r²SCAN run on Zr2Ti2O (P4/mmm), same cell size and shape as Hf2Zr2O finished: ⟨dNN⟩ = 2.433 Å, first-shell ⟨d⟩ at the Ti site = 3.055 Å
optB88-vdW run on HfS2 (P-3m1), same cell size and shape as HfSe2 finished: Hill-averaged shear modulus GH = 15.39 GPa, polycrystalline Young's modulus (Hill) = 34.04 GPa, elastic modulus C11 = 107.9 GPa, elastic modulus C12 = 11.98 GPa, elastic modulus C13 = -2.75 GPa
PBEsol run on Ti6Ge2Pt (P-62m), same cell size and shape as Ti6Ge2Si finished: DOS within ~0.2 eV of EF = 1.235 states/eV per atom, Hill-averaged shear modulus GH = 59.56 GPa, polycrystalline Young's modulus (Hill) = 159.2 GPa, elastic modulus C11 = 260.3 GPa, elastic modulus C12 = 131.2 GPa, elastic modulus C13 = 141.3 GPa
PBEsol run on WCo2Al3 (P4/mmm) finished: K0 = 196 GPa
r²SCAN run on CsHSe (P21/m) finished: formation energy = -0.85 eV atom⁻¹; vs expt.: CsHSe (Pm-3m): formation enthalpy = -36.7 kcal/mol, or -0.53 eV/atom (298 K)
OFR2 run on Ta2TiSi2C5 (P3m1), at 5 GPa finished: DOS within ~0.2 eV of EF = 0.341 states/eV per atom
PBEsol run on chalcopyrite InLiS2 finished: volume = 22.5 A^3/atom; vs expt.: InLiS2 (Pna21): volume = 22.43 Å³/atom (diffraction)
PBEsol run on Al2In (P-3m1) finished: DOS within ~0.2 eV of EF = 0.425 states/eV per atom, Fermi-surface average of vF = 13.04 10⁵ m/s
PET-OMAD-S (machine-learned potential) run on Al6Ga2N4Sb3As (Cm), uniaxial [010] strain of +1.5% finished: volume = 18.1 A^3/atom
WC run on PbTi3 (Cmcm) finished: DOS within ~0.2 eV of EF = 1.067 states/eV per atom
MACE-MPA-0 (machine-learned potential) run on AlCd5Ag4 (P4/mmm) finished: Hill-averaged shear modulus GH = 11.27 GPa, polycrystalline Young's modulus (Hill) = 31.81 GPa, elastic modulus C11 = 81.46 GPa, elastic modulus C12 = 40.76 GPa, elastic modulus C13 = 54.80 GPa, elastic modulus C33 = 73.71 GPa
MACE-MPA-0 (machine-learned potential) run on Fe3Si2 (R-3m) finished: K0 = 143 GPa
PBEsol run on RuCrMo2N4 (P-3m1), P-3m1 configuration, 9% heteroatomic pairs finished: DOS within ~0.4 eV of EF = 0.680 states/eV per atom, energy relative to the P-3m1 ordering with 18% unlike pairs = 83.30 meV atom⁻¹
MACE-MPA-0 (machine-learned potential) run on BaSr2Mg3O6 (C2) finished: volume = 16.4 A^3/atom
r2SCAN+D3(BJ) run on ordered Ga0.5Al0.5Te (P-6m2) finished: formation energy = -0.42 eV atom⁻¹
HSE06 run on CrCu2K2Te4 (C2/m) (remark: doubtful: it includes the strain energy of another functional's geometry) finished: formation energy = -0.64 eV atom⁻¹
HSE06 run on GaAl4N5 (I4/m), -4.5% uniaxial strain along [100] finished: electron effective mass m* = 0.38 mₑ
rev-vdW-DF2 run on PtTiSe2Te2 (Cm) finished: formation energy = -0.66 eV atom⁻¹
HSE06+D3 run on C16H4Cl4N4 (P-1) finished: unit-cell edge length a = 5.842 Å, lattice parameter b = 6.148 Å, c lattice constant = 10.71 Å, ρ = 1.774 g/cc, ⟨dNN⟩ = 1.314 Å, smallest first-neighbour distance of chlorine = 1.705 Å
PET-OMat-S (machine-learned potential) run on AuPd5Sn6 (P-3m1) finished: K0 = 94 GPa
PBEsol run on Ca4Bi4O8IBr3 (Cm), -0.5% biaxial strain in the (010) plane (remark: doubtful) finished: hole conductivity effective mass (directional harmonic mean) = 1.726 mₑ
HSEsol+SOC run on Pb2Zr3HfAs2 (P-6m2) finished: DOS within ~0.4 eV of EF = 0.594 states/eV per atom
N12 run on TlKO (C2/m), uniaxial [100] strain of -0.8% finished: electron effective mass m* = 0.41 mₑ
PET-MAD-S 1.6 (machine-learned potential) run on V2PdAuS4 (P-31m) finished: Hill-averaged shear modulus GH = 51.65 GPa, polycrystalline Young's modulus (Hill) = 134.9 GPa, maximum zone-centre phonon frequency ω_max of the modelled cell = 500.0 cm^-1, ΔE vs. P-3m1 order = -2.481 meV atom⁻¹, polycrystalline Poisson's ratio ν (Hill average) = 0.306, longitudinal wave velocity of the polycrystalline aggregate = 5.231 km/s